Computed values

TmGeO (space group P-3m1)
functional: DFT-r2SCAN
volumetric mass density: 8.44 g cm⁻³
decomposition energy ΔEd (compound minus competing phases): 38 meV per atom

thallium(I) orthovanadate (Tl3VO4) (space group Imm2, orthorhombic)
functional: HSE06 with spin-orbit coupling where it matters, averaged at 300 K, over all directions
average effective mass of holes with the HSE06 hybrid functional: 0.91 m_e

CdAg2SiS4 (space group I-42m, tetragonal)
functional: DFT-r2SCAN
shear modulus μ: 17 GPa
Young's modulus (Y): 47 GPa

Rh3Mg2B2 (space group Cmmm, orthorhombic)
functional: DFT-r2SCAN
volumetric mass density: 7.29 g cm⁻³
decomposition energy ΔEd (compound minus competing phases): 195 meV per atom
E_coh per atom: 4.96 eV per atom
DOS at the Fermi level: 0.47 per eV per atom

ordered Ge0.5Si0.5S2 (space group I-4, tetragonal)
functional: DFT-HSE06
theoretical minimum vertical gap between the valence and conduction bands: 3.82 eV
volumetric mass density: 2.69 g cm⁻³
decomposition energy ΔEd (compound minus competing phases): 38 meV per atom

TaLuCaN3(10-1) surface (space group C2/m, monoclinic)
functional: DFT-r2SCAN
E_surf: 1.2 J/m^2

SnCaN2 (space group R-3m, rhombohedral), temperature: 300, carriers: electrons, doping: 19
functional: phonons at Γ and the response to a field (r2SCAN+rVV10)
ε_static as supplied to AMSET: 20.3
effective polar optical phonon energy: 75 meV

lanthanum orthoarsenate (LaAsO4) (space group P6_222, hexagonal)
functional: r2SCAN0
high-frequency relative permittivity: 2.72
minimum optical phonon frequency at q = 0: 22 cm⁻¹
highest optical phonon frequency for q → 0 including the nonanalytic term: 946 cm⁻¹

Mo3S3Br (space group R-3, rhombohedral)
functional: optB86b-vdW
cell volume per atom: 19 A^3/atom
experimental value: volume = 19.46 Å³/atom (diffraction)

ordered AuIn1.5Ga0.5 (space group P-4m2, tetragonal)
functional: r2SCAN, from the Fermi surface
direction-averaged plasma frequency: 7.23 eV

FeMn2KO6 (space group C2/m, monoclinic)
functional: r2SCAN+U
shear modulus μ: 36 GPa
Young's modulus (Y): 92 GPa

Ca4BaGe2N6(11-3) surface (space group C2/m, monoclinic)
functional: DFT-r2SCAN
E_surf: 0.9 J/m^2

SnGa2ZnCs4Te8 (space group P2, monoclinic)
functional: DFT-r2SCAN
volumetric mass density: 4.56 g cm⁻³
decomposition energy ΔEd (compound minus competing phases): 18 meV per atom
E_coh per atom: 2.80 eV per atom

Be15ZnO16 (space group P-4m2, tetragonal)
functional: DFT-r2SCAN
volumetric mass density: 3.34 g cm⁻³
decomposition energy ΔEd (compound minus competing phases): 28 meV per atom
E_coh per atom: 6.11 eV per atom

Zn2MgN2 (space group I-4m2, tetragonal)
functional: ensemble Monte Carlo (on r2SCAN's valleys corrected by HSE06)
average electron transit velocity for the first 50 nm traveled in a 300 kV/cm field: 3.20 10⁷ cm/s
v_drift (electrons, F = 300 kV/cm): 1.67 10⁷ cm/s

M-yttrium orthotantalate
functional: DFT-r2SCAN
shear modulus μ: 77 GPa
Young's modulus (Y): 200 GPa
experimental value: YTaO4 (P2/c): Young's modulus = 182 GPa (film, nanoindentation)